Computed values

Formula, Symmetry, Case, lab value, Theory, Remark, Result
BeO, F-43m, -, BeO (P63mc): volume 6.90 Å³/atom (diffraction), PET-OMat-S (machine-learned potential), -, mean atomic volume 7.1 Å^3/atom
TaSiGe2, P3m1, -, -, DFT (PBE), -, mean atomic volume 23.5 Å^3/atom
RbCuH2O2, C2, -, -, r2SCAN meta-GGA, doubtful: it includes the strain energy of another functional's geometry, formation energy -1.02 eV atom⁻¹
MgZnSe2, P3m1, -, -, DFT (PBE), -, effective mass of electrons 0.13 m₀
Zr3Ti4N7, Immm, (100)-plane biaxial strain: -1%, -, DFT (PBEsol), -, electronic density of states near the Fermi level (within about 0.4 eV) 0.379 states/eV per atom
Ba3Hf2SnO9, P4/mmm, -, -, r2SCAN meta-GGA, -, calculated Eg 3.40 eV
AuGaSSe, Cm, -, -, PBE+D4, doubtful, electronic density of states near the Fermi level (within about 0.2 eV) 0.136 states/eV per atom
Hg5SSe2Te2, R3m, -, -, DFT (PBEsol), -, mean atomic volume 30.3 Å^3/atom
alpha-quartz SiO2, -, (0001)-plane biaxial strain: +3.6%, -, DFT (PBEsol), -, out-of-plane strain normal to (0001) -0.388 %
ZrNbSi2, Pm, -, -, MACE-MPA-0 (machine-learned potential), -, bulk modulus K 170 GPa
SnCl2, -, sheet, -, SCAN, -, VBM depth below vacuum 6.97 eV
VReS4, P-6m2, at 6 GPa, -, rev-vdW-DF2, -, mean atomic volume 15.4 Å^3/atom
Cu2TlSe2O10, C2/m, +3% biaxial strain in the (001) plane, -, DFT (PBEsol), -, cell length a 9.741 Å; unit-cell edge length b 6.254 Å; density ρ 4.715 g cm⁻³; average nearest-neighbor distance ⟨dNN⟩ 1.774 Å; shortest O nearest-neighbour distance 1.623 Å; first-shell O bond distance (max.) 1.874 Å
TaWC2, P4/mmm, -, -, DFT (PBE), -, electronic density of states near the Fermi level (within about 0.2 eV) 0.406 states/eV per atom; Fermi velocity averaged over the Fermi surface 8.293 10⁵ m/s
VOF3, P21/c, -, -, HSEsol, -, calculated Eg 5.18 eV
double perovskite Ba2CaTeO6, -, under 12 GPa pressure, "Ba2CaTeO6 (cubic double perovskite (elpasolite type), Fm-3m) at ambient pressure: a = 8.354 Å (single crystal, 293 K, single-crystal X-ray diffraction); Ba2CaTeO6 (perovskite-type, Fm-3m) at ambient pressure: density 6.04 g/cm³ (X-ray density)", DFT (PBEsol), -, cell length a 8.164 Å; density ρ 6.571 g cm⁻³; average nearest-neighbor distance ⟨dNN⟩ 2.130 Å; shortest Ca nearest-neighbour distance 2.175 Å; first-shell Ca bond distance (max.) 2.175 Å; volume change -8.076 %